Calculated properties

Experimentally, Rb2Si2O5 (amorphous) has a shear modulus of 13.9 GPa. We ran r²SCAN on Rb$_2$Si$_2$O$_5$ (R-3) and found that its elastic shear modulus is 12 GPa and its modulus of elasticity in tension is 32 GPa.
We ran r²SCAN on Au$_4$Be$_3$ (I4/mmm) and found that its E$_f$ is -0.1 eV atom⁻¹.
When LiCuTe (F-43m) is calculated with r²SCAN, the incompressibility is 58 GPa.
When Cs2MnZrNb2O6F6 (C2/m) is calculated with r2SCAN+U+rVV10, the cell volume per atom is 17 Å³/atom.
We ran r²SCAN on BeAl$_2$SiO$_6$ (P-1) and found that its theoretical density is 3.63 g/cc, its ΔE vs. competing phases is 41 meV/atom and its cohesive energy (E$_{coh}$) is 6.40 eV atom⁻¹.
We ran r2SCAN+rVV10 on TaOF$_3$ (I4/m) and found that its cell volume per atom is 13 Å³/atom.
When Pd2AuCd (P4/mmm) is calculated with r²SCAN, the calculated VBM–CBM gap is 0.0 eV.
In the lab, ZrO (Fm-3m) shows a volume of 12.33 Å³/atom (diffraction). We ran r²SCAN on ZrO (Pm-3m) and found that its cell volume per atom is 14 Å³/atom.